Calculated properties

We ran DFT (PBEsol) on Ni₂GeSi (space group Pmc2₁) and found that its density of states at the Fermi level is 0.281 states/eV per atom.
When zirconium titanium oxide (ZrTi₃O₈) (space group Immm) (+2% biaxial (001) strain at constant perpendicular cell length) is calculated with r2SCAN meta-GGA (remark: doubtful), the mean electron mass is 1.11 m_e.
When cubic perovskite lead metastannate (space group Pm3̄m) is calculated with DFT (PBE), the bulk modulus is 149 GPa.
We ran PBE+D3(BJ) on silver lithium fluoride (AgLi₂F₃) (space group Immm) (at 4.5 GPa) and found that its calculated band gap is 1.55 eV.
When GeTi₅C₅Sn (space group Cm) is calculated with MACE-MPA-0 (machine-learned potential), the bulk modulus is 178 GPa.
When vanadium molybdenum nitride (VMoN₂) (space group P6̄m2) is calculated with DFT (PBEsol), the energy of formation is -0.96 eV/atom.
When a two-dimensional crystal of W₂MoS₃Se₃ (uniaxially strained in-plane by +2.4%, normal to a shortest lattice vector, remaining dimensions unchanged) is calculated with DFT (PBEsol) (remark: doubtful), the electron affinity is 3.80 eV.
When intermetallic CoPd₂Ni₃ (space group C2) is calculated with EAM (force field), the lowest optical phonon at the zone centre (negative if imaginary) is 83.83 cm⁻¹.
We ran GW (G0W0@PBEsol) on copper gallium aluminum oxide (Cu₂GaAlO₄) (space group P3̄m1) and found that its calculated smallest direct gap is 3.545 eV.
When Pb₂CGe (space group P4̄m2) is calculated with DFT (PBE), the volume is 25.9 Å³/atom.
We ran PBE+U on mercury manganese vanadium oxide (Hg₂Mn₃VO₈) (space group P1̄) and found that its energy of formation is -1.71 eV/atom.
We ran HSE06@PBE on gallium aluminum oxide (GaAl₃O₆) (space group R3) (biaxially strained by +2.4% in the (0001) plane) and found that its calculated smallest direct gap is 5.679 eV. In the lab, GaAl3O6 (alloy, R-3c) shows a band gap of 7.88 eV (film, XPS energy-loss onset).
When intermetallic Ru₃Ni (space group P6̄m2) is calculated with DFT (PBE), the bulk modulus is 274 GPa.
When SnGeO₄ (space group Cmmm) (biaxially strained by +2% in the (001) plane) is calculated with DFT-LDA (remark: without LO-TO splitting), the top optical phonon is 755 cm-1.
When chromium ditelluride (space group Pa3̄) (ferromagnetic (111) planes stacked antiferromagnetically) is calculated with revPBE (remark: doubtful: it includes the strain energy of another functional's geometry), the energy relative to the ferromagnetic start is 20.31 meV per Cr atom.
When hafnium tantalum nitride (HfTa₂N₃) (space group P3̄m1) is calculated with DFT (PBEsol), the density of states within about 0.2 eV of the Fermi level is 0.355 states/eV per atom.
We ran DFT-LDA on iron platinum (space group Pm3̄m) (remark: not the ground state) and found that its volume is 13.2 Å³/atom. When FePt (P4/mmm) is measured, the volume is 13.70 Å³/atom (diffraction).
When Sn₂Sc₂SeTe₄ (space group Cm) is calculated with PET-MAD-S 1.6 (machine-learned potential) (remark: without LO-TO splitting), the top optical phonon is 222 cm-1.
When zirconium platinum silicide (ZrPtSi) (space group F4̄3m) (biaxially strained by -1.5% in the (001) plane) is calculated with DFT-LDA (remark: without LO-TO splitting), the top optical phonon is 285 cm-1.
We ran PET-OMat-S (machine-learned potential) on NaRbSn2I6 (space group P4/mmm) and found that its volume is 48.9 Å³/atom.
We ran r2SCAN meta-GGA on platinum nickel silicide (PtNiSi₂) (space group P4mm) and found that its lattice constant a is 3.288 Å, its lattice constant c is 4.833 Å, its density is 9.851 g/cm³, its mean distance to the nearest neighbour is 2.346 Å, its shortest distance from Ni to its first shell of neighbours is 2.295 Å and its longest distance from Ni to its first shell of neighbours is 2.831 Å.
When Ca3AsSb (space group Pm-3m) (+2.4% uniaxial strain along [110]) is calculated with vdW-DF-C09, the lowest optical phonon at the zone centre (negative if imaginary) is -64.82 cm⁻¹.
When CaHgH₃F (space group Amm2) is calculated with PBE+D3(BJ), the calculated band gap is 0.00 eV.
When Ga₂NP (space group P3m1) (biaxially strained by -4.5% in the (0001) plane) is calculated with PET-OMat-S (machine-learned potential), the volume is 15.1 Å³/atom.